Calculated properties

| Compound | Space group | Theory | PBE0 band gap [eV] | expt. |
|---|---|---|---|---|
| double perovskite TaAlCa2O6 | - | PBE0 | 6.65 | - |
| monoclinic Bi3YO6 | P2/c | PBE0 | 2.81 | - |
| monoclinic MnBi7GdGe7Te20 | Cm | PBE0 | 1.72 | - |
| triclinic Hf2Rb4B7N7F12 | P1 | PBE0 | 6.80 | - |
| monoclinic NaRbGe2O5 | P21/c | PBE0 | 5.65 | - |
| Y5W4Mo2O26 | P-1 | PBE0 | 2.87 | - |
| corundum-type Ta2Mg4O9 | P-3c1 | PBE0 | 6.74 | - |
| cubic CaRbF3 | Pm-3m | PBE0 | 9.45 | band gap = 10.9 eV |
| orthorhombic Ba2PO4I | Pbcm | PBE0 | 6.00 | - |